Calculated properties

Formula	Symmetry	Case	expt.	Functional	Remark	Result
rock-salt lanthanum monoarsenide	-	biaxial ε_∥ = -1%, (110) plane	-	PBE	doubtful	density of states within about 0.2 eV of the Fermi level 0.095 states/eV per atom
orthorhombic GeS	Pnma	-	volume = 20.48 Å³/atom (diffraction)	rVV10	-	volume 22.2 Å³/atom
Pd2Se3S	P21	+1% biaxial strain in the (001) plane	-	rev-vdW-DF2	-	volume 20.8 Å³/atom
GeO3Ti	Amm2	-	-	PBE	-	volume 12.6 Å³/atom
CSi2	P3m1	-	-	PBEsol	-	volume 12.8 Å³/atom
Cu9NiPt2	P4/mmm	biaxial ε_∥ = -1%, (110) plane	-	SevenNet-0 (machine-learned potential)	-	volume 12.3 Å³/atom
Cd3SeTe2	Imm2	+3.6% shear deformation between [010] and [100]	-	PBE+D3(BJ)	-	hole mass (harmonic mean over directions) 0.148 m_e
CdGeSb2Se5	P3m1	-	-	rev-vdW-DF2	-	computed smallest direct gap 0.221 eV
CrFePt3Ni3	P-4m2	-	-	PBE	-	formation energy -0.17 eV/atom
Bi3In5	I4/mcm	uniaxial strain ∥ [110]: -1%	-	optB88-vdW	-	density of states within about 0.4 eV of the Fermi level 0.472 states/eV per atom
Mo5Ta3	Pmmm	biaxial ε_∥ = -1.5%, (010) plane	-	r2SCAN	-	lattice constant a 3.160 Å; lattice constant b 4.565 Å; lattice constant c 8.993 Å; density 13.09 g/cm³; mean distance to the nearest neighbour 2.729 Å; shortest distance from Ta to its first shell of neighbours 2.695 Å
FH4N Ih	-	-	-	r2SCAN	doubtful	hole mass (harmonic mean over directions) 7.313 m_e
AgAlAsCo	Pm	biaxial ε_∥ = -1.5%, (001) plane	-	PBE	-	longest distance from Ag to its first shell of neighbours 3.091 Å; strain normal to the (001) plane 1.650 %
Pb6S5Se	C2/m	-	-	PBE	-	computed smallest direct gap 0.484 eV
hcp elemental lithium	-	-	-	PBEsol	without LO-TO splitting	highest zone-center phonon 322 cm-1
ReTe2	Pa-3	+1.6% biaxial strain in the (110) plane, other dimensions held	-	CHGNet 0.3.0 (machine-learned potential)	-	energy relative to the unstrained cell 9.902 meV/atom; mean in-plane stress, positive in tension 4.257 GPa
ordered GaP0.25As0.75	P3m1	-	GaP0.25As0.75 (alloy, F-43m): band gap = 1.72 eV (film, photoluminescence)	r2SCAN	-	computed band gap 1.09 eV
tetrataenite (FeNi)	-	-	volume = 11.49 Å³/atom (diffraction)	PW91	-	volume 11.3 Å³/atom
AsFe2I	-	atomically thin sheet	-	PBEsol	-	computed band gap 0.00 eV
CoF6K2Mn	P4/mmm	-	-	PET-OMat-S (machine-learned potential)	not the ground state	elastic constant C44 26.58 GPa
AuLiSnZn	F-43m	3 GPa	-	r2SCAN	-	lattice constant a 6.459 Å; density 9.565 g/cm³; mean distance to the nearest neighbour 2.797 Å; shortest distance from Sn to its first shell of neighbours 2.797 Å; longest distance from Sn to its first shell of neighbours 2.797 Å; change in volume -3.469 %
GeO8Zr3	Immm	uniaxial strain ∥ [010]: +2%	-	PBE0@PBE	-	computed band gap 4.58 eV
MgO3Zn2	Cm	uniaxial strain ∥ [010]: -2%	-	PBE	-	longest distance from Zn to its first shell of neighbours 2.017 Å; mean transverse strain 0.682 %
molybdenum hemicarbide (Mo2C)	Pbcn	2.5 GPa	-	LDA	-	volume 11.9 Å³/atom
ordered Sn0.5Ge0.25Si0.25O2	Cmmm	-	-	PBEsol	doubtful: the differences between the cells may be largely numerical noise or rounding	electron effective mass 0.23 m_e
C2CrTi	R-3m	biaxial ε_∥ = -0.75%, (11-20) plane	-	PET-OMAD-S (machine-learned potential)	-	energy relative to the unstrained cell 1.697 meV/atom; mean in-plane stress, positive in tension -4.106 GPa
AsP2	C2/m	-	-	r2SCAN+rVV10	doubtful: it includes the strain energy of another functional's geometry	energy relative to the P21/m structure -46.00 meV/atom
PPbSe3	P21/c	-	-	PET-OMAD-S (machine-learned potential)	-	volume 25.3 Å³/atom
LiPSe2	Cm	-	-	MACE-MPA-0+D3(BJ) (machine-learned potential)	-	lowest optical phonon at the zone centre (negative if imaginary) 53.28 cm⁻¹
MoTa	Pm-3m	-	-	r2SCAN	-	density of states within about 0.2 eV of the Fermi level 0.612 states/eV per atom; mean Fermi velocity 7.674 10⁵ m/s
Bi6PbTe10	R-3m	-	-	WC	-	computed band gap 0.26 eV
CaGa6	Pm-3m	-	-	PBEsol	without LO-TO splitting	highest zone-center phonon 371 cm-1